Within r2SCAN, the (01-18) surface of SrY2Rh9 in R-3m is found to have a surface formation energy of 1.80 J/m2.
tetragonal Na2MgSbBr in P4/nmm was studied in HSE06 with spin-orbit coupling, where its computed bandgap equals 1.58 eV.
The (101) surface of Ca3AlP3 in Pnma was studied in r2SCAN, where its surface formation energy equals 0.77 J/m2.
Within RPBE, the (010) surface of Tc3Co in Pmm2 (remark: on the Tc7Co side of (010), next to Co and Tc) is found to have an E_ads(dissociated N2, adjacent fragments, RPBE) of -1.82 eV.
hexagonal BaCuAs in P63/mmc was studied in r2SCAN+rVV10, where its bulk elastic modulus equals 60 GPa.
Within r2SCAN+rVV10, Mg12SbTe10I in P-4m2 is found to have a bulk elastic modulus of 33 GPa.
rhombohedral Hf3TiN4 in R-3m was studied in r2SCAN, where its elongation of the equilibrium crystal shape equals 1, its flatness of the Wulff polyhedron equals 1.01, its dominant facet family's share of the equilibrium crystal shape (ECS) area equals 93 %, its weighted surface energy of the Wulff shape equals 1.61 J/m2, its E_f of a 5 nm nanoparticle equals -1.717 eV/atom and its equilibrium crystal shape (ECS) sphericity Ψ equals 0.82.
Within r2SCAN+rVV10, BaSr3In2O6Cl2 in P21 is found to have a volume of 17.6 Å³ per atom.
orthorhombic K7AsS2 in Cmcm was studied in HSE06+D3, where its magnetic moment per atom equals 0.00 μB/atom.
The (110) surface of Li2PdSn in F-43m was studied in r2SCAN, where its work function Φ equals 3.96 eV.
rhombohedral Zr4Tl2AlN2 in R3m was studied in r2SCAN, where its density equals 8.43 g/cm^3, its cohesive energy equals 5.40 eV/atom and its density of states at the Fermi level equals 0.502 per eV per atom.
tetragonal LiCuO in I4/mmm was studied in PBEsol, where its volume equals 11.2 Å³ per atom. Experimentally, it has a volume of 11.50 Å³/atom (diffraction).